r2SCAN+D3(BJ) gives ScIn$_2$S$_4$ (No. 166) a formation energy of -1.2 eV/atom.
DFT (r2SCAN) predicts that Pb4SSe3 (Cmmm) has a formation energy of -0.7 eV/atom.
DFT-PBEsol predicts that Ca$_2$Ni$_6$SnC (No. 166) has a formation energy of -0.2 eV/atom.
PBEsol+DMFT gives BaCo$_2$Si (No. 194) ((0001) plane strained biaxially by -2.4%) a largest lasting moment of a d shell in the paramagnet of 0.376 μB, a largest instantaneous moment of a d shell of 1.382 μB and a mass enhancement of the quasiparticles of 1.595.
DFT-PBEsol gives tin (No. 194) a volume of 35 Å³/atom. Measurements on Sn (I41/amd) find a volume of 27.06 Å³/atom (298 K, diffraction).
DFT-PBEsol predicts that chalcopyrite magnesium germanium arsenide ((100) plane strained biaxially by +2.4%) has a hole mass (harmonic mean over directions) of 0.127 m_e, an energy relative to the unstrained cell of 6.248 meV/atom and a mean in-plane stress, positive in tension of 1.672 GPa.
DFT-PBEsol gives CoAuAgIn (No. 119) (under 6 GPa pressure) a volume of 15 Å³/atom.
EAM (force field) predicts that Pd3AgCu2Au2 (R3m) has a lowest optical phonon at the zone centre (negative if imaginary) of 54.86 cm⁻¹.
GW (G0W0 from r2SCAN) gives SnSiN2 (Ima2) (at 5 GPa) a theoretical band gap of 0.9 eV.
DFT-PBEsol gives PdPtTe4 (Pca21) a formation energy of -0.3 eV/atom.
SevenNet-l3i5 (machine-learned potential) predicts that CrNb$_9$ (No. 123) has a lowest optical phonon at the zone centre (negative if imaginary) of 21.52 cm⁻¹.
r2SCAN+rVV10 predicts that Ti$_2$MoTe$_6$ (No. 12) has a volume of 28 Å³/atom.
r2SCAN+D3(BJ) gives C12H32N2Se9 (C2) (remark: without LO-TO splitting) a highest zone-center phonon frequency of 3360 cm-1.
MACE-MPA-0+D3(BJ) (machine-learned potential) predicts that Hf$_2$TiS$_4$Se$_2$ (No. 8) ((001) plane strained biaxially by +1%) has a volume of 22 Å³/atom.
DFT (r2SCAN) gives tungsten disilicide (No. 63) a density of states within about 0.2 eV of the Fermi level of 0.283 states/eV per atom.
revTPSS gives magnesia (No. 160) a volume of 12 Å³/atom. As measured, MgO (Fm-3m) has a volume of 9.33 Å³/atom (diffraction).